DFT results

According to rigid-ion Morse (force field), Ni4SiGeO8 (space group F-43m) (-3% biaxial strain in the (001) plane) has an atomic volume of 10 A^3/atom. At the r2SCAN level, hexagonal WP (tungsten monophosphide) (space group P63mc) shows an atomic volume of 16 A^3/atom. When WP (Pnma) is measured, the volume is 14.39 Å³/atom (diffraction). According to PBE, orthorhombic CaEuAl8 intermetallic (space group Cmmm) has an atomic volume of 21 A^3/atom. At the LDA level, cubic barium metatitanate (space group Pm-3m) (under biaxial strain of -1.6% in the (001) plane) shows an atomic volume of 12 A^3/atom. As measured, unstrained BaTiO3 (Pm-3m) has a volume of 12.89 Å³/atom (diffraction). At the PBE level, trigonal indium aluminum antimonide In2AlSb3 (space group P3m1) shows an atomic volume of 34 A^3/atom. According to PBEsol, hexagonal-diamond germanium (space group P63/mmc) (under biaxial strain of +2.4% in the (10-10) plane) has an atomic volume of 24 A^3/atom. When unstrained Ge (Fd-3m) is measured, the volume is 22.63 Å³/atom (298 K, diffraction). According to r2SCAN, GaAlAsBi (space group Pmm2) (-1% uniaxial strain along [001]) has an atomic volume of 27 A^3/atom. At the PBEsol level, tetragonal chromium titanium zirconium nitride CrTi3ZrN5 (space group I4mm) (under biaxial strain of -1.6% in the (001) plane) shows an atomic volume of 10 A^3/atom. At the r2SCAN level, Ti (space group Im-3m) shows an atomic volume of 17 A^3/atom. Experiment gives it a volume of 17.68 Å³/atom (298 K, diffraction). According to r2SCAN, trigonal In3NP2 (space group P3m1) has an atomic volume of 22 A^3/atom. According to MACE-MPA-0 (machine-learned potential), monoclinic CoIrAl5 intermetallic (space group Cm) has an atomic volume of 14 A^3/atom. At the PBEsol level, monoclinic AuCu3Sn4 intermetallic (space group C2/m) (under biaxial strain of -2.25% in the (001) plane) shows an atomic volume of 19 A^3/atom.